Lattice constant c, by material and method

La2OSeF2 (R-3m): calculated: DFT-HSE06 44.6 Å; DFT-r2SCAN 44.63 Å | measured: 44.782 Å (single crystal, single-crystal X-ray diffraction)
BaAl4 (I4/mmm): calculated: DFT-r2SCAN 11.33 Å; DFT (LDA) 11.18 Å; DFT-PBEsol 11.24 Å; DFT-PBE 11.32 Å | measured: 11.17 Å (tetragonal)
chalcopyrite CuGaS2: calculated: revPBE 10.72 Å; DFT (LDA) 10.38 Å; B3LYP 10.69 Å; DFT-PBEsol 10.48 Å; DFT-PBE 10.63 Å; r²SCAN0 10.47 Å; r²SCAN+D4 10.47 Å; DFT-HSE06 10.53 Å | measured: 10.43 Å (chalcopyrite); 10.474 Å (chalcopyrite, 298 K); 10.49 Å (tetragonal)
K2Ga3 (I4/mmm): calculated: DFT (LDA) 14.16 Å; DFT-r2SCAN 14.68 Å | measured: 14.815 Å (X-ray diffraction)